DFT results

Q: What does PET-OMat-S (machine-learned potential) give for PtNi2CuAl2 (#99)?
A: The C44 is 110.7 GPa and the Poisson's ratio ν_H in the Hill approximation is 0.365.

Task: estimate the PET-OMat-S (machine-learned potential) result for RbNaCuBr4 (#119).
Answer: C44 3.60 GPa, Poisson's ratio ν_H in the Hill approximation 0.299, longitudinal sound speed in the polycrystalline material 2.414 km s⁻¹, S-wave velocity of the polycrystalline material 1.293 km s⁻¹ and θ_D from the mean sound velocity 127.7 K

Q: What does MACE-MPA-0 (machine-learned potential) give for Ag2CuAl (#156)?
A: The C44 is 33.45 GPa, the Poisson's ratio ν_H in the Hill approximation is 0.342, the longitudinal sound speed in the polycrystalline material is 4.070 km s⁻¹, the S-wave velocity of the polycrystalline material is 1.996 km s⁻¹ and the θ_D from the mean sound velocity is 265.1 K.

Q: What does PET-OMat-S (machine-learned potential) give for Ni4GeSi3 (R3)?
A: The C44 is 25.09 GPa, the Poisson's ratio ν_H in the Hill approximation is 0.400, the longitudinal sound speed in the polycrystalline material is 5.532 km s⁻¹, the S-wave velocity of the polycrystalline material is 2.257 km s⁻¹ and the θ_D from the mean sound velocity is 333.4 K.

Q: What does PBEsol give for rock-salt VN (fixed VC cell)?
A: The C44 is 127.3 GPa, the maximum site-projected spin moment is 0.000 μ_B, the Poisson's ratio ν_H in the Hill approximation is 0.278, the longitudinal sound speed in the polycrystalline material is 9.154 km s⁻¹, the S-wave velocity of the polycrystalline material is 5.077 km s⁻¹ and the θ_D from the mean sound velocity is 816.6 K.
In experiments on VN (Fm-3m), the Poisson's ratio is 0.256 (film, VRH average of measured elastic constants). In experiments on VN (cubic, Fm-3m), the C44 is 138 GPa (epitaxial single-crystal film on MgO(001), 1.2 um thick, SAW velocity directional variation). In experiments on unstrained VN (B1, Fm-3m), the Debye temperature is 420 K (calorimetric, computed per mole of metal atoms only, low-temperature specific heat).

Q: What does PET-OMat-S+D3(BJ) (machine-learned potential) give for InB5N6 (P-62m)?
A: The C44 is 12.00 GPa and the Poisson's ratio ν_H in the Hill approximation is 0.267.

Q: What does PET-OMat-S (machine-learned potential) give for BaCaSi4 (P-3m1)?
A: The C44 is 45.17 GPa.

Task: estimate the MACE-MPA-0 (machine-learned potential) result for ordered In0.8Ga0.2As (#160).
Answer: C44 19.03 GPa